Computed values

MnO [R-3m] / r²SCAN+U / volume 11.0 Å³ per atom; vs experimental value: MnO (Fm-3m): volume = 10.99 Å³/atom (diffraction)
Mn<sub>2</sub>NiCuSb<sub>2</sub> [P-4m2] / PBE / volume 18.1 Å³ per atom
ReBe3 [P63/mmc] / PBE / volume 9.7 Å³ per atom
LiNi4O4F [P4/nmm] / r²SCAN+U / volume 9.0 Å³ per atom
LiC<sub>3</sub>I [P3] / r²SCAN+rVV10 / volume 17.1 Å³ per atom
LaEuO<sub>3</sub> [Pnma] / r2SCAN / volume 16.0 Å³ per atom
AgRuF8 [P-1] / PBE / volume 16.5 Å³ per atom
Cs2SrMgH6 [Fm-3m] / r2SCAN / volume 18.2 Å³ per atom
Ni2In-type strontium difluoride [P6<sub>3</sub>/mmc] / r2SCAN / volume 14.0 Å³ per atom; vs experimental value: SrF2 (Fm-3m): volume = 15.54 Å³/atom (diffraction)
NiVO<sub>4</sub> [Cmcm] / PBE+U / volume 12.2 Å³ per atom
Tl<sub>2</sub>HgF<sub>6</sub> [Cmmm] / r2SCAN / volume 19.5 Å³ per atom
NaSbF<sub>6</sub> (sodium antimony hexafluoride) [R-3] / PBE / volume 18.2 Å³ per atom; vs experimental value: NaSbF6 (Fm-3m): volume = 17.13 Å³/atom (diffraction)